Calculated properties

crystal	symmetry	expt.	theory	remark	result
orthorhombic B5 C1 Ta4	No. 63	-	r2SCAN	-	average volume per atom 10.0 Å^3/atom
KCdP	P4/nmm	-	HSE06	-	calculated smallest valence-to-conduction band separation at the same k-point 1.29 eV
TlSbSe2	P-1	-	r2SCAN+rVV10	-	E_form -0.38 eV per atom
monoclinic Ca2 Fe2 Mn1 O8	No. 5	-	r2SCAN+U	-	ρ 4.08 g/cm3; decomposition energy (negative if stable) 38 meV atom⁻¹
tetragonal Cu2 Ge2 Ho1	No. 139	-	r2SCAN	4f moments left out	net spin moment 0.00 μB/atom
monoclinic Ag3 Co2 F7	No. 8	-	r2SCAN+U	-	E_form -1.75 eV per atom
orthorhombic Bi1 Ca1 K1	No. 62	-	HSE06	-	calculated VBM–CBM gap 1.43 eV
rhombohedral As1 Li1 O3	No. 161	As1 Li1 O3 (C2/c): density 3.66 g/cm³ (single crystal, pycnometry)	r2SCAN	-	ρ 5.07 g/cm3; E_coh per atom 4.16 eV per atom
orthorhombic Co2 Pt1	No. 71	-	r2SCAN	-	average volume per atom 12.5 Å^3/atom
cubic Cs2 F6 Pb1 Sn1	No. 225	-	r2SCAN	-	average volume per atom 21.9 Å^3/atom
tetragonal Eu2 In1 K1 S4	No. 121	-	r2SCAN+rVV10	-	maximum magnetic moment on an individual atom 6.86 μ_B; spontaneous magnetization 0.85 T; energetic preference for ferromagnetism over the lowest-lying alternative ordering 2 meV per magnetic atom
orthorhombic Cl1 F1 Pb1	No. 70	-	HSE06	-	net spin moment 0.00 μB/atom
trigonal Cu1 S2	No. 147	Cu1 S2 (Pa-3): band gap 0 eV (a metal, no gap)	r2SCAN	-	calculated VBM–CBM gap 0.00 eV
Li4Ni3Mn3O10	P-1	-	r2SCAN+rVV10	-	average volume per atom 8.6 Å^3/atom
brannerite-type MnV2O6	-	-	r2SCAN+U+rVV10	the magnetic order is undecided	net spin moment 0.56 μB/atom
tetragonal Ge1 Hg2 Se4	No. 82	-	an optimally tuned hybrid (PBE-based, with a spin-orbit correction)	-	calculated Eg,dir − Eg,fund (OT hybrid functional) 0.00 eV